DFT results

[HISS] CoV4 (Fmmm), pressurized to 12 GPa: DOS near EF (about ±0.2 eV) = 0.788 states/eV per atom
[r²SCAN] MgTiO3 (magnesium titanate) (Cmcm): B0 = 185 GPa; vs measured: MgTiO3 (R-3): bulk modulus 161 GPa (single crystal, high-pressure single-crystal X-ray diffraction)
[RS-DDH] BiAg2SbO4 (C2), at the lattice parameters of K2BiSbO4: calculated minimum vertical band gap = 2.600 eV
[PET-OMat-S (machine-learned potential)] Mn7Ni (Im-3m): lowest optical-branch frequency at the BZ center (negative for an imaginary mode) = -61.30 cm-1
[PET-OMAD-S (machine-learned potential)] AgCd3Sc8 (C2/m), strained +1.12% in shear between [010] and [100]: E_strain = 0.250 meV/atom, shear stress = 0.329 GPa
[WC] NaUO3 (sodium uranate(V)) (Pm-3m): magnetic moment per atom = 0.20 μB/atom
[GGA-PBEsol] Al2InBP4 (Imm2): DOS near EF (about ±0.2 eV) = 0.482 states/eV per atom
[PET-OMat-S (machine-learned potential)] ordered NaBr0.5I0.5 (P4/mmm): GH = 9.10 GPa, Young's modulus E in the Hill approximation = 22.58 GPa, elastic stiffness constant C11 = 26.65 GPa, elastic stiffness constant C12 = 10.26 GPa, elastic stiffness constant C13 = 6.58 GPa, elastic stiffness constant C33 = 30.71 GPa
[rev-vdW-DF2] Al2TeS4 (C2/m), strained +4.5% in shear between [010] and [100]: directional harmonic mean hole mass ⟨1/mh*⟩⁻¹ = 0.841 m_0, E_strain = 1.171 meV/atom, shear stress = 0.356 GPa
[DD-RSH-CAM] GeF4 (germanium tetrafluoride) (C2/c): calculated band gap Eg = 13.69 eV
[DFT-LDA] Pt5Ir (C2/m), pressurized to 4 GPa: DOS near EF (about ±0.2 eV) = 1.573 states/eV per atom
[r2SCAN+D3(BJ)] C2H6Cl5TaTe (Cmc21), pressurized to 4 GPa: directional harmonic mean hole mass ⟨1/mh*⟩⁻¹ = 1.282 m_0
[HSE] Pb2Cd5Se7 (R3m) (remark: doubtful: it includes the strain energy of another functional's geometry): ΔEf = -0.63 eV atom⁻¹
[GGA-PBEsol] Ni7Co2Fe3 (C2): DOS near EF (about ±0.4 eV) = 0.848 states/eV per atom, spin polarization ratio near the Fermi energy = -47.85 %, maximum spin magnetic moment on a single atom = 2.747 μ_B
[GGA-PBEsol] SnMg6SiO2 (P4/mmm): B0 = 80 GPa
[GGA-PBEsol] HfFe2In (P4/mmm): D_calc = 11.53 g cm⁻³, mean nearest-neighbour distance = 2.668 angstrom, unit cell dimension a = 4.268 angstrom, unit-cell parameter c = 3.201 angstrom, average distance from the Hf site to its 14 nearest neighbors = 2.844 angstrom
[r²SCAN] Cu4Ti3 (I4/mmm): magnetic moment per atom = 0.06 μB/atom
[HSE06+D3] IF5 (iodine pentafluoride) (Cmc21), +1% isotropic strain within the (001) plane: calculated minimum vertical band gap = 6.630 eV, E_strain = -0.167 meV/atom, mean biaxial stress (tension positive) = 0.160 GPa
[PET-MAD-S 1.6 (machine-learned potential)] TaW2Al5 (P4/mmm) (remark: doubtful: the cell is unstable against strain in DFT): elastic stiffness constant C11 = 140.4 GPa, elastic stiffness constant C12 = 207.3 GPa, elastic stiffness constant C13 = 105.3 GPa, elastic stiffness constant C33 = 238.8 GPa, elastic stiffness constant C44 = 82.34 GPa
[GGA-PBEsol] Ir2RhS8 (P-1): ΔEf = -0.47 eV atom⁻¹
[HSE06+D3(BJ)] Ga2Te3 (gallium(III) telluride) (Fmm2): calculated band gap Eg = 0.00 eV; vs measured: Ga2Te3 (sphalerite, F-43m): band gap 1.35 eV (298 K)
[MACE-MPA-0 (machine-learned potential)] IrFeNi6 (P-3m1): ΔEf = -0.03 eV atom⁻¹
[r²SCAN] Ir2Zr3Si4 (C2/m): volume = 16.5 Å3/atom
[GGA-PBEsol] Ti4MnCo (Cmmm): B0 = 159 GPa